Simulation summary

Q: What does PBE give for D023 zirconium trialuminide?
A: The formation enthalpy is -0.5 eV atom⁻¹.
In the lab, ZrAl3 (I4/mmm) shows a formation enthalpy of -206.4 kJ/mol, or -0.5348 eV/atom (D023 tetragonal (tI16), 298 K, solution calorimetry in liquid Al).

Q: What does SevenNet-l3i5+D3(BJ) (machine-learned potential) give for alpha-platinic oxide (space group P-3m1, no. 164)?
A: The formation enthalpy is -0.4 eV atom⁻¹.
Experimentally, PtO2 (phase not stated) has a formation enthalpy of -133.98 kJ/mol, or -0.46287 eV/atom (298 K).

Q: What does PBE+D3(BJ) give for Cu2WS2Se2 (space group P2)?
A: The formation enthalpy is -0.3 eV atom⁻¹.

Q: What does PBE+D3(BJ) give for indium(II) telluride (space group R3m, no. 160)?
A: The formation enthalpy is -0.3 eV atom⁻¹.
As measured, InTe (I4/mcm) has a formation enthalpy of -17.2 kcal/mol (298 K).

Task: estimate the PBEsol result for WPdSi (space group P-62m).
Answer: formation enthalpy -0.2 eV atom⁻¹

Task: estimate the PBE result for monostrontium ruthenate (space group Cmcm, no. 63).
Answer: formation enthalpy -1.8 eV atom⁻¹

Task: estimate the r2SCAN+D3(BJ) result for silver indium ditelluride (space group R3m, no. 160) (remark: doubtful: it includes the strain energy of another functional's geometry).
Answer: formation enthalpy -0.3 eV atom⁻¹
Measurements on AgInTe2 (I-42d) find a formation enthalpy of -123 kJ/mol, or -0.3187 eV/atom.

Task: estimate the SevenNet-0 (machine-learned potential) result for Cd5MgO6 (space group Cm, no. 8).
Answer: formation enthalpy -1.3 eV atom⁻¹

Q: What does MACE-MPA-0 (machine-learned potential) give for an isolated sheet of HfSeTe (space group P3m1, no. 156) (1-layer-thick film) (remark: doubtful: it includes the strain energy of another functional's geometry)?
A: The formation enthalpy is -1.1 eV atom⁻¹.

Q: What does LDA give for VPBr (space group P63mc) (remark: doubtful: it includes the strain energy of another functional's geometry)?
A: The formation enthalpy is -0.6 eV atom⁻¹.

Q: What does LDA give for HfS3SnTe (space group Pm, no. 6)?
A: The formation enthalpy is -1.0 eV atom⁻¹.

Task: estimate the PBEsol result for sodium aluminum tetrafluoride (space group Cmcm, no. 63).
Answer: formation enthalpy -3.3 eV atom⁻¹